Task: estimate the r2SCAN+rVV10 result for NaAl₂S₃I (Cm) (-2.25% biaxial strain parallel to (001), zero out-of-plane strain).
Answer: strain energy 7.141 meV per atom and half-trace of the in-plane stress tensor (compression negative) -2.056 GPa

Q: What does r2SCAN give for CaBi₂HfO₆ (R3)?
A: The electron effective mass m* is 0.84 mₑ.

Q: What does PET-MAD-S 1.6 (machine-learned potential) give for Cd₃HgSe₃Te (P3m1)?
A: The direction-averaged lattice contribution to the thermal conductivity at room temperature is 1.519 W/m-K, the phonon thermal conductivity perpendicular to the c-axis at room temperature is 1.593 W/m-K, the lattice thermal conductivity parallel to c (300 K) is 1.371 W/m-K and the average lattice thermal conductivity of the isotopically pure crystal at room temperature is 1.529 W/m-K.

Task: estimate the HSE12s result for SnSi3 (P3m1).
Answer: calculated electronic band gap 0.4 eV

Task: estimate the Hartree-Fock result for In₂Ga₂PAs₃ (R3m) (under biaxial strain of +3% in the (101̄0) plane).
Answer: volume per atom 27 Å3/atom

Task: estimate the r2SCAN result for fcc Ag (under biaxial strain of -1.5% in the (111) plane) (remark: doubtful).
Answer: strain energy 4.528 meV per atom

Task: estimate the rev-vdW-DF2 result for C49 TiSi₂ (Cmcm).
Answer: volume per atom 14 Å3/atom
When TiSi2 (Fddd) is measured, the volume is 14.14 Å³/atom (diffraction).

Task: estimate the MS2 result for tetragonal YC2 (I4/mmm).
Answer: DOS within ~0.2 eV of EF 0.254 states/eV per atom and Fermi-surface average of vF 9.337 10⁵ m/s